How well do first-principles methods describe C10H4Br4N2 (P-1)?

### Volume
| source | value | notes |
|---|---|---|
| expt. | 15.48 Å³/atom | 110 K, diffraction |
| r2SCAN+rVV10 | 15.16 Å³/atom | calculated |